Computed values

| crystal | space group | case | experimental value | functional | result |
|---|---|---|---|---|---|
| TiTa5C3 | C2/m | - | - | DFT (r2SCAN) | magnetic moment 0.00 μB per atom |
| 1T-CrSe2 | - | - | CrSe2 (1H (trigonal prismatic) monolayer, P63/mmc): band gap = 0.75 eV (monolayer, film, nanostructure, scanning tunneling spectroscopy) | PBEsol+DMFT at 600 K with a fixed double counting, paramagnetic | paramagnet's gap by DMFT 0.0 eV; largest instantaneous local moment along one axis by DMFT 3.11 μB; paramagnet's largest lasting local moment along one axis by DMFT 2.76 μB |
| Cu13Ga2 | C2/m | (511) surface | - | DFT (r2SCAN) | work function 4.88 eV |
| NaSrAsS4 | Ama2 | light: 405, lifetime: 1, gap: G0W0, bands: semilocal | - | G0W0 from r2SCAN, with r2SCAN's spin-orbit correction | theoretical band gap in the cell 3.51 eV |
| Sc5S7 | P-1, triclinic | - | - | DFT (r2SCAN) | magnetic moment 0.00 μB per atom |
| AgHg2GaSe4 | I-42m | - | - | r2SCAN+rVV10 | density 6.96 g/cm³; energy above competing phases 14 meV/atom; cohesive energy 2.68 eV/atom |
| CuMn2O6 | P-31m, trigonal | - | - | r2SCAN+U+rVV10 | largest atomic moment 2.51 μB; magnetisation 0.42 T; size of the spin polarisation at Fermi level 100 %; lead of parallel spins over the best other order -75 meV per magnetic atom |
| Ti6PtSb(211) | Pm-3, cubic | - | - | DFT (r2SCAN) | work function 3.74 eV |
| CoIr3 | I4/mmm | - | - | DFT (PBEsol) | bulk modulus 336 GPa |
| TlCrS2 | R3m | (11-20) surface | - | DFT (r2SCAN) | surface energy 0.64 J/m² |
| LiGe3SbTe5 | R3m, rhombohedral | - | - | hybrid DFT (HSE06) | theoretical least direct gap 1.17 eV; theoretical band gap with spin-orbit coupling 0.72 eV |
| Bi3SbO7 | P-1, triclinic | - | - | r2SCANh | magnetic moment 0.00 μB per atom |